Computed values

Within r²SCAN, CdMn3O7 in R-3 is found to have a magnetic moment per atom of 0.82 μ_B/atom.

MnPSe3 in R-3 (pressurized to 8 GPa) was studied in HSE, where its magnetic moment per atom equals 0.00 μ_B/atom.

CrTiCN in R3m ((0001) biaxial strain, ε = -3%) was studied in GGA-PBE (remark: doubtful), where its magnetic moment per atom equals 0.22 μ_B/atom.

CrMn3O6 in R3 was studied in TPSS, where its magnetic moment per atom equals 0.30 μ_B/atom.

Within GGA-PBEsol, Fe3C in Pnma (under biaxial strain of -2.4% in the (001) plane, other dimensions fixed) is found to have a magnetic moment per atom of 1.08 μ_B/atom. When unstrained Fe3C (cementite, Pnma) is measured, the saturation moment per atom is 1.2 μB (291 K, average per Fe atom at 18 C).

Within r²SCAN, Cr7HgO12 in R-3 is found to have a magnetic moment per atom of 1.00 μ_B/atom.

Ti2NbVO8 in Cmm2 (under uniaxial strain of +3.6% in the [010] direction) was studied in GGA-PBE, where its magnetic moment per atom equals 0.17 μ_B/atom.

ordered FeGe0.5Si0.5 in P2_1 was studied in r²SCAN, where its magnetic moment per atom equals 0.65 μ_B/atom. Experiment gives FeGe0.5Si0.5 (alloy, P213) a saturation moment per atom of 0.1 μB (polycrystal, spontaneous moment).

Within AM05, Fe7Pt8Ni in Cmmm is found to have a magnetic moment per atom of 1.47 μ_B/atom.

Within GGA-PBE, RuCoSnAl in P4mm (+1% biaxial strain in the (001) plane) is found to have a magnetic moment per atom of 0.10 μ_B/atom.

Within GGA-PBE, FeNi9 in P-6m2 is found to have a magnetic moment per atom of 0.81 μ_B/atom. When Fe0.1Ni0.9 (alloy, Fm-3m) is measured, the saturation moment per atom is 0.868 μB (5 K, SQUID magnetometry).

Within GGA-PBEsol, KRbCo2O3 in R-3m (remark: not the ground state) is found to have a magnetic moment per atom of 0.38 μ_B/atom.